Calculated properties

When ZnSe (zincblende, F-43m) is measured, the static permittivity is 9.2. Within r²SCAN, 4H-zinc selenide in P6_3mc is found to have an ε(0) of 9.4.
La2CF2 in P-3m1 was studied in r²SCAN, where its ε(0) equals 77.8.
Sc2GaF9 in P-3m1 was studied in r²SCAN, where its ε(0) equals 6.7.
Within r²SCAN+U and HSE06, NH4NaMnP2O7·3H2O in Cc is found to have an ε(0) of 6.6.
Within r²SCAN and HSE06, Sr2Fe2OSe2F2 in I4/mmm is found to have an ε(0) of 15.1.
Within r²SCAN+U and HSE06, Mg4MnO5 in C2/m is found to have an ε(0) of 11.6.
Within r²SCAN and r²SCAN+rVV10, ZnSnSbAs in R3m is found to have an ε(0) of 17.9.
Within r²SCAN, SbB3O6 in C2 is found to have an ε(0) of 9.6.
NbSeBr3 in P2/c was studied in r²SCAN and r²SCAN+rVV10, where its ε(0) equals 7.3.
AgBiFe2O6(O2) in P1 was studied in PBEsol+U, where its ε(0) equals 37.7.
In experiments on Ba(Co0.5W0.5)O3 (alloy, Fm-3m), the static permittivity is 19 (ceramic, at microwave frequency). Ba2CoWO6 in Fm-3m was studied in PBEsol+U, where its ε(0) equals 23.8.
BaSr2As2 in P-3m1 was studied in r²SCAN and r²SCAN+rVV10, where its ε(0) equals 14.3.
Within r²SCAN, Sm3WO6(BO3) in P6_3 is found to have an ε(0) of 14.6.
In experiments on CaO (Fm-3m), the static permittivity is 11.8 (283 K, dielectric measurement at 2 MHz). Within r²SCAN, CaO in Pm-3m is found to have an ε(0) of 51.7.
When Zr0.5Ti0.5O2 (Pbcn) is measured, the static permittivity is 43.1 (ceramic, cation-disordered, at 8.25 GHz). ordered Zr0.5Ti0.5O2 in I4_1/a was studied in r²SCAN, where its ε(0) equals 29.9.
Tb4N2Se3 in C2/m was studied in r²SCAN, where its ε(0) equals 15.3.
ordered Cd0.2Zn0.8O in I-4m2 was studied in r²SCAN, where its ε(0) equals 10.3.
Within r²SCAN and r²SCAN+rVV10, BaCaMgSb2 in Cmc2_1 is found to have an ε(0) of 16.6.
Within r²SCAN+U and HSE06, Na4Mn2O5 in Fddd is found to have an ε(0) of 7.8.
Within r²SCAN and r²SCAN+rVV10, BaAgSb in P-6m2 is found to have an ε(0) of 19.2.
ScAl7N8 in Cm was studied in r²SCAN, where its ε(0) equals 8.9.
As measured, Tm2O3 (Ia-3) has a static permittivity of 12.6 (293 K, at 0.5 to 1.5 MHz). Tm2O3 in Ia-3 was studied in r²SCAN, where its ε(0) equals 12.2.
Measurements on LuFe2O4 (rhombohedral layered LuFe2O4, R-3m) find a static permittivity of 20 (ceramic, broadband dielectric spectroscopy). Within r²SCAN+U and HSE06, LuFe2O4 in Pm is found to have an ε(0) of 29.1.
Within r²SCAN+U and HSE06, CoFeF4 in P2_1/c is found to have an ε(0) of 6.2.